Computed values

- MgO [Fm-3m], -1.6% biaxial strain in the (111) plane: GW (G0W0@PBE) calculated VBM–CBM gap 7.15 eV; vs expt.: unstrained MgO (rocksalt, Fm-3m): band gap 7.77 eV (300 K)
- HfN3NbRu [Imm2, No. 44], under an applied pressure of 16 GPa: GGA-PBEsol V/N 10.7 Å³ per atom
- PdPt3Zn4 [Pmm2, No. 25], under biaxial strain of +0.75% in the (001) plane: GGA-PBEsol near-Fermi-level density of states (DOS, window half-width ≈ 0.2 eV) 0.233 states/eV per atom, strain energy 0.815 meV/atom, avg. in-plane stress (+ = tension) 1.320 GPa
- CdMnTe2 [R3m, No. 160]: PET-OMat-S (machine-learned potential) (remark: not the ground state) V/N 34.1 Å³ per atom
- FeMnNi9Pt [Amm2, No. 38], uniaxially strained by +4.5% along [100]: GGA-PBEsol a 3.684 Å, b-axis length 4.935 Å, lattice constant c 14.80 Å, mass density 10.30 g cm⁻³, mean NN distance 2.425 Å, d_min(Ni–first shell) 2.394 Å
- HfTiBr8 [P2]: PBE+D3(BJ) heat of formation -1.52 eV per atom
- S7Sn3TeTi [R3m, No. 160], under biaxial strain of -0.75% in the (0001) plane: GGA-PBE a 7.626 Å, lattice constant c 17.57 Å, mass density 4.257 g cm⁻³, mean NN distance 2.551 Å, d_min(Te–first shell) 2.910 Å, maximum first-shell bond length around tellurium 2.910 Å
- Ba5Ge3H [I4/mcm]: PET-OMAD-S (machine-learned potential) Voigt–Reuss–Hill shear modulus 10.52 GPa, modulus of elasticity (Hill average) 27.59 GPa, second-order elastic constant C11 40.85 GPa, second-order elastic constant C12 15.77 GPa, second-order elastic constant C13 18.55 GPa, second-order elastic constant C33 33.29 GPa
- Li2MoO6Sn [R3, No. 146]: AM05 V/N 11.5 Å³ per atom
- luzonite-type In0.75Ga0.25As [P-43m, No. 215], under biaxial strain of +3% in the (001) plane: GGA-PBE calculated VBM–CBM gap 0.00 eV; vs expt.: unstrained In0.75Ga0.25As (alloy, F-43m): band gap 0.57 eV (13 K, photoluminescence)
- ordered InGa0.5Al0.5S3 [P-6m2, No. 187]: HSE06 hybrid DFT calculated Eg (direct) 1.117 eV
- In2N4ScY [Cm, No. 8]: DFT-LDA calculated Eg (direct) 1.383 eV
- ordered Sn0.75Si0.25 [P-4m2, No. 115], uniaxially strained by +1.6% along [110]: WC strain energy 1.246 meV/atom, applied uniaxial stress (σ > 0 for tension) 0.831 GPa
- Co2NiSi6 [Fmmm, No. 69]: GGA-PBE V/N 13.0 Å³ per atom
- CoFe [Pm-3m, No. 221]: GGA-PBEsol near-Fermi-level density of states (DOS, window half-width ≈ 0.2 eV) 0.753 states/eV per atom, electron spin polarization in an energy window around EF -64.68 %, largest local spin magnetic moment μ_spin 2.683 Bohr magnetons; vs expt.: ordered moment 2.9 μB (for Fe)
- ordered W0.25Mo0.75O3 [Pm, No. 6], ε_biax = +1.5% in the (001) plane, all other strains zero: r2SCAN+rVV10 CBM effective mass 1.14 m₀